When MgPt₅ (Cmmm) is calculated with GGA-PBEsol (remark: without LO-TO splitting), the maximum zone-center phonon frequency (no LO-TO splitting) is 297 cm⁻¹.
We ran GGA-PBEsol on Ti₃Te₂Se (R32) (with the lattice vectors of Zr₃Te₂Se) (remark: without LO-TO splitting) and found that its maximum zone-center phonon frequency (no LO-TO splitting) is 223 cm⁻¹.
We ran r²SCAN on Co₂Fe₃ (C2/m) (-1.2% biaxial strain parallel to (001)) (remark: without LO-TO splitting) and found that its maximum zone-center phonon frequency (no LO-TO splitting) is 315 cm⁻¹.
When AuRhF₄ (Cmmm) is calculated with rVV10 (remark: without LO-TO splitting), the maximum zone-center phonon frequency (no LO-TO splitting) is 472 cm⁻¹.
We ran PET-MAD-S 1.6 (machine-learned potential) on Cs₂PdF₃Cl (Amm2) (remark: without LO-TO splitting) and found that its maximum zone-center phonon frequency (no LO-TO splitting) is 496 cm⁻¹.
When K2NiF4-type dibarium stannate (+3% uniaxial strain parallel to [100]) is calculated with r²SCAN (remark: without LO-TO splitting), the maximum zone-center phonon frequency (no LO-TO splitting) is 627 cm⁻¹.
We ran HSE on CoSi (Immm) (remark: without LO-TO splitting) and found that its maximum zone-center phonon frequency (no LO-TO splitting) is 519 cm⁻¹. Experimentally, CoSi (P213) has a highest zone-centre phonon of 420 cm⁻¹ (single crystal, infrared reflectivity).
We ran r²SCAN on beta-zirconium monosilicide (remark: without LO-TO splitting) and found that its maximum zone-center phonon frequency (no LO-TO splitting) is 399 cm⁻¹.
We ran PET-OMAD-S (machine-learned potential) on Ta2WMo (F-43m) (remark: without LO-TO splitting) and found that its maximum zone-center phonon frequency (no LO-TO splitting) is 221 cm⁻¹.
We ran r²SCAN on barium aluminum tantalate (Ba₂AlTaO₆) (Fm3̄m) (remark: without LO-TO splitting) and found that its maximum zone-center phonon frequency (no LO-TO splitting) is 782 cm⁻¹.
When CsGeSb (P3m1) is calculated with r²SCAN (remark: without LO-TO splitting), the maximum zone-center phonon frequency (no LO-TO splitting) is 207 cm⁻¹.
We ran BLYP on Sr₂ZnO₂Cl₂ (I4/mmm) (remark: without LO-TO splitting) and found that its maximum zone-center phonon frequency (no LO-TO splitting) is 443 cm⁻¹.
When PdSe₂Br₂Cl₄ (P1̄) is calculated with HSE06+D3 (remark: without LO-TO splitting), the maximum zone-center phonon frequency (no LO-TO splitting) is 410 cm⁻¹.
When 1T-NbTe2 (P-3m1) (at 2 GPa) is calculated with rVV10 (remark: without LO-TO splitting), the maximum zone-center phonon frequency (no LO-TO splitting) is 248 cm⁻¹. Measurements on NbTe2 (monoclinic distorted 1T, C2/m) at ambient pressure find a highest zone-centre phonon of 254.1 cm⁻¹ (Raman spectroscopy).
We ran PET-OMAD-S+D3(BJ) (machine-learned potential) on ordered Cd₀.₂₅Zn₀.₅Hg₀.₂₅Se₀.₂₅Te₀.₇₅ (Cm) (+2% biaxial strain parallel to (001)) (remark: without LO-TO splitting) and found that its maximum zone-center phonon frequency (no LO-TO splitting) is 197 cm⁻¹.
When InAl4As3Sb2 (Imm2) is calculated with r²SCAN (remark: without LO-TO splitting), the maximum zone-center phonon frequency (no LO-TO splitting) is 362 cm⁻¹.
When BaBiSe₃ (Imma) is calculated with optB88-vdW (remark: without LO-TO splitting), the maximum zone-center phonon frequency (no LO-TO splitting) is 175 cm⁻¹.
When Zn₂Si (Fm3̄m) (-2% biaxial strain parallel to (001)) is calculated with LDA (remark: without LO-TO splitting), the maximum zone-center phonon frequency (no LO-TO splitting) is 271 cm⁻¹.
We ran MACE-MPA-0 (machine-learned potential) on ordered SnS₀.₂Se₀.₄Te₀.₄ (R3m) (with the lattice vectors of Pb₅SSe₂Te₂) (remark: without LO-TO splitting) and found that its maximum zone-center phonon frequency (no LO-TO splitting) is 188 cm⁻¹.
When Be₂Zn₃S₄Se (I4̄m2) is calculated with PET-MAD-S 1.6 (machine-learned potential) (remark: without LO-TO splitting), the maximum zone-center phonon frequency (no LO-TO splitting) is 597 cm⁻¹.
We ran GGA-PBEsol on MgHg₂WN₄ (I4̄2m) (remark: without LO-TO splitting) and found that its maximum zone-center phonon frequency (no LO-TO splitting) is 859 cm⁻¹.
When In₄NPAs₂ (R3m) is calculated with GGA-PBEsol (remark: without LO-TO splitting), the maximum zone-center phonon frequency (no LO-TO splitting) is 493 cm⁻¹.
We ran HSE on CaMg₅P₄ (P3̄m1) (+0.8% biaxial strain parallel to (0001)) (remark: without LO-TO splitting) and found that its maximum zone-center phonon frequency (no LO-TO splitting) is 356 cm⁻¹.
When Ca₄Nb₂O₉ (P6₃/m) is calculated with r2SCAN+D3(BJ) (remark: without LO-TO splitting), the maximum zone-center phonon frequency (no LO-TO splitting) is 818 cm⁻¹.
We ran GGA-PBEsol on CaMg5As4 (P-3m1) (remark: without LO-TO splitting) and found that its maximum zone-center phonon frequency (no LO-TO splitting) is 282 cm⁻¹.
When Pt3RhCu2Al6 (I4mm) (+2% biaxial strain in the (001) plane, other dimensions held) is calculated with GGA-PBEsol (remark: without LO-TO splitting), the maximum zone-center phonon frequency (no LO-TO splitting) is 327 cm⁻¹.
When CsAgMgTe2 (I-4m2) (-1.5% uniaxial strain along [100]) is calculated with r²SCAN (remark: without LO-TO splitting), the maximum zone-center phonon frequency (no LO-TO splitting) is 250 cm⁻¹.
We ran HSE on Rb₂LiAlF₆ (P3̄m1) (-2% biaxial strain parallel to (112̄0)) (remark: without LO-TO splitting) and found that its maximum zone-center phonon frequency (no LO-TO splitting) is 716 cm⁻¹.
We ran PET-OMat-S (machine-learned potential) on Ti₄CrC₄ (I4/m) (remark: without LO-TO splitting) and found that its maximum zone-center phonon frequency (no LO-TO splitting) is 739 cm⁻¹.
We ran r²SCAN on RuAgZnSn (F4̄3m) (remark: doubtful: differences from other cells or methods may come from unequal k-meshes, smearings or other settings; without LO-TO splitting) and found that its maximum zone-center phonon frequency (no LO-TO splitting) is 169 cm⁻¹.
We ran r²SCAN on LaYC₄ (Cmmm) (remark: without LO-TO splitting) and found that its maximum zone-center phonon frequency (no LO-TO splitting) is 1699 cm⁻¹.
We ran HSE on NbVFe (Imma) (-2.4% biaxial strain parallel to (010)) (remark: without LO-TO splitting) and found that its maximum zone-center phonon frequency (no LO-TO splitting) is 444 cm⁻¹.